First-principles data

According to the Bethe-Salpeter equation (on r²SCAN's bands), cesium dithionate (P6₃mc) has a binding energy of the lowest singlet exciton by the Bethe-Salpeter equation of 2.174 eV, a height of the first bright exciton above the lowest singlet of 700 meV, a separation of the lowest singlet from the first that isn't dark of 700 meV, a total oscillator strength of the first bright exciton of 3.29 per nm³, a best-polarised oscillator strength of the first bright exciton of 9.9 per nm³ and a height of the lowest singlet exciton above the lowest triplet of 985.1 meV.
At the r²SCAN+D4 level, TaSiTe (P4/nmm) shows a formation energy of -0.44 eV/atom.
According to r²SCAN, CaCu2O4 (I41/a) has a shear modulus of 60 GPa and a Young's modulus of 156 GPa.
At the r²SCAN level, LaSiO (R-3m) shows a bulk modulus of 98 GPa.
According to the bands' velocities (r²SCAN, with PBEsol's spin-orbit correction), tungsten phosphide (P6₃/mmc) has a plasma energy in r2SCAN, with any correction for spin-orbit coupling of 5.95 eV.
According to r²SCAN, Cs₂AgIn₂GaTe₆ (C2/c) (temperature: 300) has a lattice thermal conductivity in its best direction at 300 K by the Boltzmann equation in r2SCAN of 0.40 W/(m K), a mean lattice thermal conductivity with one isotope of each element at 300 K by the Boltzmann equation in r2SCAN of 0.34 W/(m K), a share of the heat-carrying phonons' scattering that is by four-phonon collisions at 300 K by the Boltzmann equation in r2SCAN of 20.2 %, a free path beyond which half of the heat is carried at 300 K by the Boltzmann equation in r2SCAN of 20.3 nm, a lattice thermal conductivity along a at 300 K by the Boltzmann equation in r2SCAN of 0.40 W/(m K) and a lattice thermal conductivity along b at 300 K by the Boltzmann equation in r2SCAN of 0.40 W/(m K).
At the HSE06 level, Mg₃MoO₆ (R3) shows a theoretical band gap of 3.85 eV.
According to Boltzmann equation in PET-MAD, on a structure that the potential relaxed and DFT didn't, Co₄Sn₆Te₃S₃ (R-3) (temperature: 300) has a share of the lattice thermal conductivity that is tunnelling between modes at 300 K by the Boltzmann equation in a learned potential of 14.59 %, a share of the heat-carrying phonons' scattering that is by four-phonon collisions at 300 K by the Boltzmann equation in a learned potential of 14.7 %, a free path beyond which half of the heat is carried at 300 K by the Boltzmann equation in a learned potential of 47.5 nm, a lattice thermal conductivity along a at 300 K by the Boltzmann equation in a learned potential of 1.28 W/(m K), a lattice thermal conductivity along b at 300 K by the Boltzmann equation in a learned potential of 1.28 W/(m K) and a lattice thermal conductivity along c at 300 K by the Boltzmann equation in a learned potential of 1.44 W/(m K).
At the r²SCAN+U level, HgNiMn₂O₆ (R3) shows a bulk modulus of 169 GPa.
At the DFT (r²SCAN) level, VGa₃Sb₄ (P-43m) (start: r²SCAN) shows a band gap of the r2SCAN run from which G0W0 starts of 0.78 eV.
At the vdW-DF-cx level, ReNBr₂ (Imm2) shows a magnetic moment of 0.00 μB/atom.
According to phonons alone in r²SCAN, at 300 K, Na2YO2 (P-3m1) (spin-orbit: if heavy) has a phonon-limited resistivity at 300 K in r2SCAN, with any correction for spin-orbit coupling of 6.53 μΩ cm and a mean free path of electrons at 300 K in r2SCAN, with any correction for spin-orbit coupling of 66.5 nm.
According to r²SCAN, Ti₅Si₄(301) surface (Pnma) has a work function of 3.91 eV.
At the r²SCAN+rVV10 level, Ta₅GaSn₂ (I4/mcm) shows a magnetic moment of 0.00 μB/atom.
At the r²SCAN+U level, cobalt dioxide (C2/m) shows a formation energy of -0.86 eV/atom.
At the an optimally tuned hybrid (PBE-based, with a spin-orbit correction) level, NaTlGa₂Te₃ (C2/m) shows a theoretical excess of the least direct gap over the band gap, by the optimally tuned hybrid of 0.08 eV.
At the r²SCAN with the gap of HSE06, with independent particles level, TiIrBi (F-43m) shows a film's extinction coefficient k at 365 nm of 2.44 and a film's refractive index n at 365 nm of 2.96.
According to r²SCAN, IrIn₂ (Fddd) has a ratio of the second-greatest to the greatest of the three principal plasma energies of 0.87, a share of sunlight that a flat surface absorbs of 42 %, a transmittance of daylight through a film 10 nm thick of 40 %, a plasmonic quality −ε1/ε2 at 633 nm of 0.07, a reflectance at 633 nm of 44 % and a contrast of the reflectance between polarisations at 633 nm of 23 points.
At the r²SCAN+U level, ZnNiO2 (P4/mmm) shows a largest atomic moment of 1.67 μB, a magnetisation of 0.00 T and a lead of parallel spins over the best other order of -112 meV per magnetic atom.
According to r²SCAN+rVV10, LiSc₄Ru₃Rh₃Sb₄ (P-43m) has a density of 8.33 g/cm³, an energy above competing phases of 114 meV/atom, a cohesive energy of 5.19 eV/atom and a states at Fermi level of 0.45 per eV per atom.
At the HSE06 level, Cs₂I₃O₈(IO₃) (P2₁) (temperature: 300) shows a lattice thermal conductivity in its best direction at 300 K by the Boltzmann equation in HSE06 of 0.74 W/(m K), a mean lattice thermal conductivity with one isotope of each element at 300 K by the Boltzmann equation in HSE06 of 0.56 W/(m K), a share of the heat-carrying phonons' scattering that is by four-phonon collisions at 300 K by the Boltzmann equation in HSE06 of 15.8 %, a free path beyond which half of the heat is carried at 300 K by the Boltzmann equation in HSE06 of 5.2 nm, a lattice thermal conductivity along a at 300 K by the Boltzmann equation in HSE06 of 0.71 W/(m K) and a lattice thermal conductivity along b at 300 K by the Boltzmann equation in HSE06 of 0.45 W/(m K).
According to r²SCAN, LiLuF4 (I41/amd) has an energy above competing phases of 30 meV/atom.
At the r²SCAN level, KCo₂Sb₂ (I4/mmm) shows a largest atomic moment of 1.61 μB, a magnetisation of 0.00 T and a size of the spin polarisation at Fermi level of 0.00 %.
At the DD-r²SCANH with spin-orbit coupling level, LaNbO4 (Cmc21) shows an excess of the least direct gap over the band gap by DD-r2SCANH of 0.18 eV.
According to r²SCAN, Cs2YReN4 (Pmn21) has a density of 5.44 g/cm³, an energy above competing phases of 25 meV/atom and a cohesive energy of 4.85 eV/atom.
According to r²SCAN, Ag₃Pb₂Sn₃P₆ (I-43m) has a formation energy of -0.03 eV/atom.
At the HSE06, on the structure from r²SCAN+U level, VWO₄ (P-1) shows an electronic permittivity in HSE06 of 6.52.
At the r²SCAN with the gap of HSE06, with independent particles level, NaLiYScSeS₃ (R3m) shows a film's extinction coefficient k at 193 nm of 1.19 and a film's refractive index n at 193 nm of 2.23.
At the r²SCAN level, TaNb5Sn2 (P4/mmm) shows a bulk modulus of 169 GPa.
At the r²SCAN+rVV10 level, rhombohedral K₂Sn₂O₃ (R-3m) shows a volume of 20.8 Å³/atom. Measurements on it find a volume of 21.28 Å³/atom (diffraction).
At the r²SCAN level, CaCu₉Zn₄ (I4/mcm) shows a phonon-limited resistivity at 300 K along the best direction in r2SCAN of 8.59 μΩ cm, a ratio of the highest to the lowest resistivity by direction in r2SCAN of 1.55, a phonon-limited resistivity at 77 K by Ziman's formula in r2SCAN of 1.97 μΩ cm, a rise of the phonon-limited resistivity with temperature at 300 K in r2SCAN of 0.355 % per K, a Drude lifetime of the electrons at 300 K in r2SCAN of 15.1 fs and a plasma energy in r2SCAN of 5.37 eV.
According to r²SCAN, the (001) surface of InNb4O5F (P4/mmm) has a work function of 3.78 eV.